DFT results

r2SCAN+rVV10 predicts that PaOI2 in R3m, rhombohedral has a mean atomic volume of 27.1 Å3/atom.

r2SCAN gives In2Si2O7 in C2/m a mean atomic volume of 12.0 Å3/atom. Experimentally, it has a volume of 11.89 Å³/atom (300 K, diffraction).

r2SCAN predicts that Ca2Al2O5 in Ima2 has a mean atomic volume of 11.3 Å3/atom.

r2SCAN+rVV10 predicts that a random mixed crystal of La0.042Bi1.958S3 in Pnma, orthorhombic has a mean atomic volume of 25.1 Å3/atom.

r2SCAN predicts that a random mixed crystal of Gd0.5Nb0.5B2 in P6/mmm, hexagonal has a mean atomic volume of 10.6 Å3/atom.

r2SCAN predicts that V6O11 in P-1, triclinic has a mean atomic volume of 10.0 Å3/atom. Experiment gives it a volume of 10.00 Å³/atom (diffraction).

r2SCAN predicts that a random mixed crystal of Cu2Cd0.5Zn0.5GeSe4 in I-42m, tetragonal has a mean atomic volume of 22.4 Å3/atom.

r2SCAN predicts that a random mixed crystal of Pt0.75Ir0.25Ge in Pnma, orthorhombic has a mean atomic volume of 16.1 Å3/atom.

r2SCAN+rVV10 gives a random mixed crystal of Sn0.511Ge0.489Te in Fm-3m, cubic (remark: The cell didn't keep the structure that is given, since the atoms of one kind of site moved 0.14 Å together, so its values are those of a distorted form) a mean atomic volume of 29.8 Å3/atom.

r2SCAN+U predicts that Ca5VO6 in C2/m has a mean atomic volume of 13.1 Å3/atom.

r2SCAN+rVV10 predicts that Eu2TeBr2 in R-3m, rhombohedral has a mean atomic volume of 35.1 Å3/atom.

r2SCAN+U gives Ca4Mn2O7 in Cmce, orthorhombic a mean atomic volume of 12.4 Å3/atom.